At the WC level, CsCl-type NiHf shows a DOS within ~0.2 eV of E$_{F}$ of 0.890 states/eV per atom and an average band velocity magnitude at E$_{F}$ of 4.870 10⁵ m/s. According to PET-MAD-S 1.6 (machine-learned potential), Ta$_{2}$Ga$_{3}$ [P$\bar{1}$, triclinic] (remark: without LO-TO splitting) has a top zone-centre optical mode of 244 cm-1. According to PBEsol, WMoO$_{6}$ [R3m, rhombohedral] (-1% (0001) biaxial strain) has a computed bandgap energy of 1.89 eV. According to r²SCAN, NiVO$_{4}$ [C2/m, monoclinic] (uniaxial strain ∥ [010]: +1.5%) has a magnetic moment per atom of 0.17 μ_B/atom. At the HSE06 level, Lu4Si3GeO14 [R-3m] shows a computed bandgap energy of 6.35 eV. At the WC level, V3Ru2 [P4/mmm] (remark: doubtful: it includes the strain energy of another functional's geometry) shows an E$_{form}$ of -0.26 eV/atom. According to EAM (force field), Ti$_{2}$AgAl$_{3}$ [P6$_{3}$/mmc, hexagonal] (remark: doubtful: it relaxed to a cell whose proportions differ from the given one's by over 8%) has a C44 of 13.43 GPa, a Voigt-Reuss-Hill Poisson ratio ν$_{VRH}$ of 0.390, a v$_{L}$ (polycrystal) of 4.835 km s⁻¹, a polycrystalline transverse sound velocity of 2.055 km s⁻¹ and a Debye temperature Θ$_{D}$ from the average sound velocity of 266.3 K. According to TM, BaIrGeO$_{6}$ [P312, trigonal] has a magnetic moment per atom of 0.31 μ_B/atom. At the PBEsol level, LaMoN$_{3}$ [P2$_{1}$/m, monoclinic] (+2% (001) biaxial strain) (remark: doubtful) shows a reciprocal of the direction-averaged inverse hole effective mass of 1.046 m0. According to HSE06+D3, C$_{20}$H$_{14}$S$_{2}$ [P2$_{1}$/c, monoclinic] (external pressure of 4 GPa) has a lattice parameter a of 13.13 Å, a b-axis lattice constant of 6.784 Å, a unit-cell parameter c of 6.846 Å, a D$_{calc}$ of 1.749 g/cm^3, an average nearest-neighbor distance of 1.198 Å and a shortest C–neighbor distance in the first coordination shell of 1.078 Å. At the SevenNet-0 (machine-learned potential) level, Mg$_{2}$LiAlTe$_{4}$ [I$\bar{4}$2m, tetragonal] shows a bulk modulus B of 30 GPa. According to r²SCAN, WNi$_{2}$Si$_{3}$ [Pmc2$_{1}$, orthorhombic] (-1.5% (100) biaxial strain) has a lattice parameter a of 3.476 Å, a b-axis lattice constant of 8.512 Å, a unit-cell parameter c of 5.105 Å, a D$_{calc}$ of 8.476 g/cm^3, an average nearest-neighbor distance of 2.291 Å and a shortest W–neighbor distance in the first coordination shell of 2.503 Å. At the MACE-MPA-0 (machine-learned potential) level, Ta3WTi2C6 [P-3m1] shows an arithmetic mean of the Voigt and Reuss shear moduli of 195.2 GPa, a Hill-averaged Young's modulus of 490.2 GPa, a C11 of 568.0 GPa, a C12 of 183.5 GPa, a C13 of 232.6 GPa and a C33 of 579.3 GPa. According to r²SCAN, Mg$_{4}$SnSiO$_{8}$ [P3m1, trigonal] has an E$_{form}$ of -2.68 eV/atom. At the PET-OMat-S (machine-learned potential) level, CoNi$_{5}$Cu$_{4}$ [P4/mmm, tetragonal] shows an arithmetic mean of the Voigt and Reuss shear moduli of 74.02 GPa, a Hill-averaged Young's modulus of 195.2 GPa, a C11 of 304.4 GPa, a C12 of 81.62 GPa, a C13 of 152.4 GPa and a C33 of 231.4 GPa. According to PBEsol, Ce2O2S [P-3m1] (+3% biaxial strain in the (0001) plane) (remark: doubtful) has a DOS within ~0.2 eV of E$_{F}$ of 2.671 states/eV per atom. At the LDA level, Mn2Cu9Sb [P4/mmm] (at 1.5 GPa) shows a DOS within ~0.4 eV of E$_{F}$ of 0.601 states/eV per atom, a spin polarisation in the vicinity of the Fermi level of -46.69 % and a largest local spin magnetic moment μ$_{spin}$ of 3.385 μ_B. As measured, TiO2 (anatase, I41/amd) at ambient pressure has a smallest direct gap of 3.98 eV (experiment quoted from earlier work). At the GFN1-xTB (tight binding) level, titanium dioxide [P6$_{3}$/mmc, hexagonal] (external pressure of 8 GPa) shows a computed lowest direct bandgap of 3.335 eV. At the HSE06 level, lead zirconate [P2$_{1}$/m, monoclinic] (uniaxial strain ∥ [010]: +1.2%) shows a computed bandgap energy of 3.92 eV. According to optPBE-vdW, Ru$_{4}$PtNi [Pm, monoclinic] (Pm-ordered) has a DOS within ~0.4 eV of E$_{F}$ of 1.188 states/eV per atom. According to PBEsol, Nb$_{2}$Rh$_{2}$GaBi [I$\bar{4}$2d, tetragonal] (remark: without LO-TO splitting) has a top zone-centre optical mode of 241 cm-1. When MgTe (P63mc) is measured, the volume is 33.00 Å³/atom (diffraction). At the PET-MAD-S 1.6 (machine-learned potential) level, wurtzite MgTe [P63mc] shows a volume of 33.8 Å3/atom. According to PBEsol, Mg4STe3 [P3m1] has a bulk modulus B of 39 GPa. At the HSE06 level, Ta$_{3}$SnC$_{4}$ [Pm, monoclinic] shows a DOS within ~0.2 eV of E$_{F}$ of 0.308 states/eV per atom.